Within GFN1-xTB (tight binding), SnSi11 in P-4m2 (+3% biaxial strain in the (001) plane, other dimensions held) is found to have an E_strain of 20.47 meV per atom and a mean biaxial stress (tension positive) of 4.334 GPa.
Within MS2, NbMoRu2 in P4/mmm (-0.75% biaxial strain in the (100) plane) is found to have a V/N of 15.0 Å3/atom.
Within PBE, NbRuSr2O6 in P4/mmm (+2% (001) biaxial strain) (remark: doubtful) is found to have a DOS spin polarization near E_F of -54.09 %.
Within PET-OMat-S (machine-learned potential), RhCo9 in Amm2 is found to have a G_H of 88.88 GPa, a Young's modulus (Voigt–Reuss–Hill average) of 222.4 GPa, a VRH Poisson's ratio of 0.251, a polycrystalline longitudinal elastic wave velocity v_l of 5.341 km s⁻¹, a shear sound speed (polycrystalline) of 3.079 km s⁻¹ and a Debye characteristic temperature from elastic data of 454.7 K.
Within PET-MAD-S 1.6 (machine-learned potential), 2H-AlP is found to have a V/N of 20.6 Å3/atom.
SiGe in P3m1 (uniaxial strain ε = +2% along [0001]) was studied in PBE, where its V/N equals 22.3 Å3/atom.
Within PBE, TiZrO4 in P2_1/m is found to have a formation energy from the elements of -3.18 eV/atom. In experiments on TiZrO4 (Pbcn), the formation enthalpy is -2024.1 kJ/mol, or -3.4964 eV/atom (298 K).
Within PBE+U, PbNi2V2O8 in R-3 is found to have a largest atomic spin magnetic moment of 1.770 μB.
Within PBE, L12 AuCu3 in Pm-3m (on the lattice of PdCu3) is found to have a K_0 of 180 GPa. In the lab, unstrained AuCu3 (Pm-3m) shows a bulk modulus of 152 GPa.
NbKO3 in Pm-3m (uniaxial strain ε = +2.4% along [111]) was studied in LDA, where its E_strain equals 5.567 meV per atom and its σ (uniaxial, tension positive) equals 5.886 GPa.
body-centered tetragonal C was studied in r2SCAN, where its Debye characteristic temperature from elastic data equals 2067 K. As measured, C (diamond, Fd-3m) has a Debye temperature of 1860 K (approximate value).
Within SCAN, a 2D sheet of CdSnSe2 (remark: doubtful) is found to have an electron affinity (EA) of 3.97 eV.
Within PBEsol, AgLiH2 in Pmn2_1 is found to have a computed bandgap of 1.58 eV.
Within MACE-MPA-0 (machine-learned potential), CuO in P4_2/mmc (-1.5% (001) biaxial strain) is found to have an E_strain of 2.744 meV per atom and a mean biaxial stress (tension positive) of -2.653 GPa.
Within PBE, Ti3ZrN4 in C2/m (uniaxial strain ε = -1.5% along [001]) is found to have an electronic DOS in a window of about ±0.2 eV centered on the Fermi energy of 0.422 states/eV per atom, an E_strain of 2.679 meV per atom and a σ (uniaxial, tension positive) of -5.538 GPa.
Within PBE, BaZrS3 in P63/mmc (on the lattice of BaZrSe3) is found to have a mean nearest-neighbour distance of 2.795 Å and a mean distance between the sulfur site and the 2 closest atoms of 2.590 Å.
Within PBE, SnGeSe2 in Pmc21 is found to have a computed bandgap of 0.64 eV.
Pd4Se in P-421c was studied in SCAN, where its electronic DOS in a window of about ±0.2 eV centered on the Fermi energy equals 0.441 states/eV per atom.
GaInSe2 in P6_3mc was studied in LDA (VWN), where its computed smallest direct gap equals 0.218 eV.
A 2D sheet of BiAsS3 was studied in PBE+D3(BJ), where its ionization energy equals 5.81 eV.
K2NiF4-type VSr2O4 was studied in SCAN, where its magnetic moment equals 0.14 μ_B/atom.
SnCSi6 in P-42m (uniaxial strain ε = +1.5% along [001]) was studied in B3LYP (remark: doubtful: the k-points may have missed a band edge, or a crossing of bands), where its computed smallest direct gap equals 0.789 eV.
Within PBE+D3(BJ), ZrCl4 in P2/c (uniaxial strain ε = -2% along [100]) is found to have a V/N of 27.4 Å3/atom. Experiment gives unstrained ZrCl4 (P2/c) a volume of 27.82 Å³/atom (diffraction).
Within revTPSS, CsBr2F in P4/mmm is found to have a computed smallest direct gap of 2.087 eV.